Computed values

| Compound | Symmetry | System | Method | Remark | Result | measured |
|---|---|---|---|---|---|---|
| Fe$_{2}$Y$_{3}$ | P6$_{3}$/m | - | PBE+rVV10L | - | magnetization M 0.1 μB per atom | - |
| Sn$_{2}$GeSi(11$\bar{2}$0) surface | R3m | 4.3 Å film with H-terminated surfaces | PBEsol | - | calculated smallest direct gap 1.901 eV | - |
| TiCs$_{2}$BrICl$_{4}$(100) surface | I4mm | slab thickness = 7.4 Å | PBE | doubtful: it includes the strain energy of another functional's geometry | surface energy σ 0.0 J m⁻² | - |
| ScInCS | P3m1 | - | r²SCANh | - | calculated largest gap near E$_{F}$ 1.740 eV; calculated gap between the highest occupied and lowest unoccupied levels 1.740 eV | - |
| ReSTe(001) surface | F$\bar{4}$3m | slab thickness = 5.0 Å | PBEsol | - | electron work function 4.8 eV | - |
| Pt$_{2}$RuPd$_{3}$Si$_{3}$ | Amm2 | - | vdW-DF-C09 | doubtful: it includes the strain energy of another functional's geometry | mixing energy relative to PdRuSi and PdPtSi in the P$\bar{6}$2m structure -7.368 meV per atom | - |
| wurtzite CdTe | P63mc | - | PET-OMat-S+D3(BJ) (machine-learned potential) | - | atomic volume 35 Å³/atom | CdTe (F-43m): volume 34.01 Å³/atom (diffraction) |
| Ga$_{2}$NAs(11$\bar{2}$0) surface | R3m | slab thickness = 5.4 Å | PBE | - | E$_{vac}$ − E$_{VBM}$ 4.9 eV | - |
| Ge3Si3N8 | R3 | neutral Ge interstitial, 28-atom cell | PBE0@PBE | - | calculated largest gap near E$_{F}$ 2.965 eV; calculated gap between the highest occupied and lowest unoccupied levels 2.965 eV | - |
| BiScSb$_{2}$Te$_{6}$ | Cm | free-standing 2D crystal, layer count 2 | HSE06 | doubtful | electron affinity χ 5.0 eV | - |
| GeO$_{2}$ | P6$_{3}$22 | - | AM05 | - | conduction-band effective mass 0.46 m_e | - |
| InAlO$_{3}$(10$\bar{1}$0) surface | P6$_{3}$/mmc | slab thickness = 8.5 Å | PBEsol | - | electron affinity χ 4.4 eV | - |